First-principles data

Within PBEsol+U, trigonal Pd2LaEuSb2 (space group P-3m1) is found to have a magnetic moment of 1.16 Bohr magnetons per atom.
Within TASK, trigonal Mn2DyO6 (space group P-31m) is found to have a magnetic moment of 0.00 Bohr magnetons per atom.
GdTaO4 (space group P2/c) (+2% biaxial strain in the (001) plane, other dimensions held) was studied in DFT (PBEsol), where its magnetic moment equals 1.17 Bohr magnetons per atom. In the lab, unstrained GdTaO4 (C2/c) shows a saturation moment per atom of 1.147 μB (powder, saturating magnetisation at 2 K and 9 T).
Within HSE06 hybrid DFT, TaCo (space group Pm-3m) (remark: not the ground state) is found to have a magnetic moment of 0.97 Bohr magnetons per atom.
Within HSE06 hybrid DFT, tetragonal SnMn2 (space group P4/nmm) is found to have a magnetic moment of 2.76 Bohr magnetons per atom. Experimentally, SnMn2 (P63/mmc) has a saturation moment per atom of 0.9 μB.
Within r2SCAN meta-GGA, BaSrFe2S6 (space group Fm-3m) is found to have a magnetic moment of 0.85 Bohr magnetons per atom.
rhombohedral GaVF6 (space group R-3) (+2.25% biaxial (0001) strain at constant perpendicular cell length) was studied in DFT-LDA (remark: doubtful: it relaxed to a cell whose proportions differ from the given one's by over 8%), where its magnetic moment equals 0.25 Bohr magnetons per atom.
Within DFT (PBEsol), rhombohedral potassium hexafluoroosmate(V) (KOsF6) (space group R-3) is found to have a magnetic moment of 0.38 Bohr magnetons per atom.
tetragonal SnInMn (space group I4mm) was studied in TASK, where its magnetic moment equals 1.31 Bohr magnetons per atom.
Within HSE12s, triclinic Nb2Co3O8 (space group P-1) is found to have a magnetic moment of 0.69 Bohr magnetons per atom.
triclinic FeLiCl6 (space group P-1) (fixed LiRuCl6 cell) was studied in DFT (PBEsol), where its magnetic moment equals 0.00 Bohr magnetons per atom.
HfVS2Se2 (space group C2/m) was studied in TM, where its magnetic moment equals 0.17 Bohr magnetons per atom.
Within r²SCAN+rVV10, triclinic MnC2N2S2 (space group P-1) is found to have a magnetic moment of 0.00 Bohr magnetons per atom.
rhombohedral SmKTe2 (space group R-3m) was studied in BEEF-vdW, where its magnetic moment equals 1.26 Bohr magnetons per atom.
Within HSE06 hybrid DFT, rhombohedral AgFeCa2O6 (space group R-3) (fixed Sr2FeAgO6 cell) is found to have a magnetic moment of 0.50 Bohr magnetons per atom.
monoclinic nickel phosphorus triselenide (NiPSe3) (space group C2/m) (+3.6% biaxial (001) strain at constant perpendicular cell length) was studied in rVV10 (remark: not the ground state), where its magnetic moment equals 0.36 Bohr magnetons per atom.
Within v2-sregTM, tetragonal Pt8Mn (space group I4/mmm) (strained +6.75% in shear between [100] and [001]) is found to have a magnetic moment of 0.53 Bohr magnetons per atom.
Within DFT (PBEsol), orthorhombic Ru3MnY2Si4 (space group C222) (remark: doubtful: it relaxed to a cell whose proportions differ from the given one's by over 8%) is found to have a magnetic moment of 0.20 Bohr magnetons per atom.
tetragonal AuV (space group P4/nmm) was studied in HISS (remark: doubtful: the cell isn't fully relaxed), where its magnetic moment equals 1.33 Bohr magnetons per atom.
trigonal MnW2Se4Te2 (space group P3m1) was studied in optB88-vdW (remark: not the ground state), where its magnetic moment equals 0.17 Bohr magnetons per atom.
orthorhombic Sn3Co2Mn (space group Cmmm) (+2% biaxial (100) strain at constant perpendicular cell length) was studied in HSE06 hybrid DFT (remark: doubtful: it relaxed to a cell whose proportions differ from the given one's by over 8%), where its magnetic moment equals 1.22 Bohr magnetons per atom.
HfSc2Mn3Ge3 (space group Amm2) was studied in vdW-DF-cx, where its magnetic moment equals 0.80 Bohr magnetons per atom.
Within HSE06 hybrid DFT, tetragonal Pt3Fe (space group I4/mmm) is found to have a magnetic moment of 1.19 Bohr magnetons per atom. When Fe0.25Pt0.75 (alloy, Fm-3m) is measured, the saturation moment per atom is 0.94 μB (4.2 K, magnetization).
CuMnAs (space group P4/nmm) was studied in DFT (PBEsol) (remark: not the ground state), where its magnetic moment equals 0.93 Bohr magnetons per atom.
monoclinic NiC2N2SeS (space group Cm) (uniaxially strained by +1.5% along [010]) was studied in HSE06 hybrid DFT, where its magnetic moment equals 0.29 Bohr magnetons per atom.
VSn2S5Se (space group P3m1) was studied in rVV10, where its magnetic moment equals 0.11 Bohr magnetons per atom.
Within DFT-LDA, trigonal Ir6CoFe2 (space group P-31m) is found to have a magnetic moment of 0.56 Bohr magnetons per atom.
cubic GaFeSi (space group F-43m) (fixed FeGaGe cell) was studied in DFT (PBEsol), where its magnetic moment equals 0.00 Bohr magnetons per atom.
Within DFT-LDA, trigonal Bi2CeLi3 (space group P-3m1) ((10-10) plane strained biaxially by +0.75%) is found to have a magnetic moment of 0.16 Bohr magnetons per atom.
Within DFT (PBEsol), orthorhombic Ga2CoFe3Cr2C2 (space group Fmmm) is found to have a magnetic moment of 0.57 Bohr magnetons per atom.
tetragonal SnMnNa2S4 (space group I-4) was studied in r²SCAN+rVV10 (remark: doubtful: it relaxed to a cell whose proportions differ from the given one's by over 8%), where its magnetic moment equals 0.00 Bohr magnetons per atom.
Ba2HoSbO6 (space group Fm-3m) (-4.5% biaxial strain in the (001) plane) was studied in rVV10+U (remark: not the ground state), where its magnetic moment equals 0.40 Bohr magnetons per atom.